Calculated properties

Zr₂SF (P6₃/mmc); PBE; rigidity modulus 19 GPa; Young's modulus (Y) 52 GPa
Nb₃Ti₂ (C2/m); PBE; net spin moment 0.00 μB per atom
TaRbTe₃ (P6₃/mmc); HSEsol; theoretical bandgap energy 0.00 eV
CuYOS (P4/nmm); HSE06; theoretical minimum direct band gap 2.72 eV
Ru₄Co₃NaO₁₂ (Im3̄); r2SCAN; E_form -1.25 eV atom⁻¹
mercuric iodide (Cmc2₁); rev-vdW-DF2; E_form -0.24 eV atom⁻¹ [experimental value: formation enthalpy = -102.9 kJ/mol (yellow, 298 K)]
Cs5BrCl4 (Cmm2); PBE; theoretical bandgap energy 4.04 eV
Cd₂Pr (Fd3̄m); PBE; E_form -0.32 eV atom⁻¹ [experimental value: Cd2Pr (P-3m1): formation enthalpy = -138 kJ/mol, or -0.4768 eV/atom (298 K, solution calorimetry in liquid Sn)]
Na2BeGeO4 (Pc); PBE; theoretical minimum direct band gap 3.80 eV
Ir₄Mg₂CaGe₂ (I4/mmm); r2SCAN; bulk modulus K 136 GPa
HfHgO₃ (R3̄c); HSE06; theoretical bandgap energy 2.84 eV
CrCoB2 (Pmc21); PBE; maximum magnetic moment on an individual atom 0.54 Bohr magnetons; μ0M 0.00 T; magnitude of the spin polarization at the Fermi level 0.0 %; E(lowest non-FM order) − E(FM) -5.3 meV per magnetic atom